First-principles data

compound, space group, system, method, result, observed
orthorhombic magnesium metasilicate perovskite, -, -, DFT-r2SCAN, bulk elastic modulus 257 GPa, bulk modulus 264 GPa (Brillouin scattering)
Na2CaSbH, "P4/mmm, tetragonal", -, DFT-HSE06, calculated direct band gap 2.13 eV; crystallographic density Dx 3.19 g/cm^3; signed distance to the hull of all other phases (positive above) 23 meV per atom, -
caesium triborate, "Cc, monoclinic", -, DFT-r2SCAN, ion-clamped dielectric constant (r²SCAN) 2.45, -
CaNi4Si2, "I4/mcm, tetragonal", -, DFT-r2SCAN, bulk elastic modulus 155 GPa, -
Sr2OTe, "P3_121, trigonal", -, DFT-HSE06, cell volume per atom 31 Å3/atom, -
orthorhombic strontium hafnium oxide, "Pnma, orthorhombic", -, r²SCAN+rVV10, cell volume per atom 14 Å3/atom, -
CsPb2CoO6, "P-31m, trigonal", -, DFT-HSE06, calculated direct band gap 2.90 eV, -
LiNi8, "I4/mmm, tetragonal", transition: Curie, "PBE force theorem, mean field", Curie temperature TC in the mean-field approximation (force theorem) 358 K, -